DFT results

A sheet of TlAlBr4 in C2/m, #12 (1L nanosheet) was studied in rev-vdW-DF2, where its hole mass (harmonic mean over directions) equals 0.636 m_e.

The (100) face of Ga2PAs in Pmn21, #31 (t_film = 4.0 Å) was studied in MS2, where its ionization energy equals 5.8 eV.

A sheet of BiSbSeTe2 in C2/m (2 layers) was studied in HSE06, where its ionization energy equals 5.2 eV.

The (11-20) face of GaAlN2 in P3m1, #156 (t_film = 4.8 Å) was studied in r²SCAN+D3(BJ), where its ionization energy equals 5.7 eV.

Within MACE-MPA-0 (machine-learned potential), the (110) face of TiMoN in I41md, #109 (t_film = 7.4 Å) is found to have a surface energy of 2.4 J/m2.

The (11-20) face of PbSnSSe in R3m, #160 (t_film = 8.4 Å) was studied in PBEsol, where its calculated smallest direct gap equals 1.006 eV.

Within PBEsol, a neutral O vacancy (next to 1 Hf and 1 Zr) in Hf3ZrO8 in I-42m (24-atom cell, from the pure elements) (remark: doubtful: it includes the strain energy of another functional's geometry) is found to have a defect formation energy of 6.2 eV.

Within r2SCAN, the (10-10) face of wurtzite AlN (t_film = 8.1 Å) (remark: doubtful: it includes the strain energy of another functional's geometry) is found to have a surface energy of 2.4 J/m2.

Within PBE, NiPt3Ge2Si2 in Pm, #6 is found to have a density of 11.41 g/cm³, a mean distance to the nearest neighbour of 2.411 Å, a lattice constant a of 5.631 Å, a lattice constant b of 3.609 Å, a lattice constant c of 6.053 Å and a β of the conventional cell of 90.12 °.

The (110) face of B2 WMo (t_film = 6.7 Å) was studied in PBEsol, where its work function equals 4.9 eV.

An Au dopant on a Ni site in Hf2PtNiGe2 in P-4m2, #115 (substituted fraction x = 1/4) was studied in r2SCAN (remark: doubtful: it includes the strain energy of another functional's geometry), where its substitution energy equals 1.3 eV.

Within LDA, the (100) face of Sc3GaN4 in I4/mmm, #139 (t_film = 11.2 Å) is found to have an electron affinity of 3.5 eV.

The (110) face of chalcopyrite CuInSe2 in I-42d, #122 (t_film = 6.1 Å) was studied in HSEsol, where its ionization energy equals 5.9 eV. When CuInSe2 (I-42d) is measured, the ionisation energy is 5.65 eV (single crystal, (011) face, photoelectron spectroscopy).

Within PBEsol, CaPdF6 in R-3, #148 (remark: doubtful) is found to have a lattice constant a of 5.223 Å. Experimentally, CaPdF6 (R-3) has a = 5.19 Å (powder).

Within HSE06@PBE, a sheet of W4SeS7 (remark: doubtful) is found to have an electron affinity of 3.4 eV.

A (001) film of ScP (≈11-Å-thick layer) was studied in PBE, where its lattice constant a equals 3.754 Å, its mean distance to the nearest neighbour equals 2.617 Å and its height between the outermost atoms equals 8.130 Å.